PtAg3, thin film exposing the (11-20) face, film thickness ~8 Å, {110}-oriented with respect to the parent cubic axes, Mg in place of the outermost Ag | HSE06 | computed bandgap energy 0.0 eV
TiTa2Ru4Al (P4/mmm), (110) surface, 8.7 Å slab | HSEsol | computed bandgap energy 0.0 eV
ScCoPdAl (F-43m) | r2SCAN | computed bandgap energy 0.0 eV
Eu2O2S (P-3m1), (10-11) surface, 11.9 Å slab | HSE06 (remark: doubtful) | computed bandgap energy 0.7 eV
Zr3CoNi2Al3 (P-62m), (10-10) surface, 17.6 Å film | HSE06 | computed bandgap energy 0.0 eV
Ta4MoCr (P4/mmm) | PBEsol | computed bandgap energy 0.0 eV
LiMgN (F-43m), (110) surface, 3.5 Å slab | HSE06 | computed bandgap energy 1.9 eV; vs experiment: bulk LiMgN (alloy, Fm-3m): band gap 3.2 eV (photoacoustic spectroscopy)
Ti4NbGe3 (I4/mcm) | HSE06 | computed bandgap energy 0.0 eV
MnRhSb (F-43m), (110) surface, 10.6 Å slab | r2SCAN | computed bandgap energy 0.0 eV
alpha-UO3 (P-3m1), (10-10) surface, 16.3 Å film | PBEsol+U | computed bandgap energy 2.0 eV; vs experiment: UO3 (P-3m1): band gap 2.26 eV (film, UV-vis spectroscopy)
RbLi2BiCl6 (R-3), (11-20) surface, 9.9 Å film | r2SCAN+SOC | computed bandgap energy 3.2 eV
TaTiVSnS8 (P2/m) | BEEF-vdW | computed bandgap energy 0.0 eV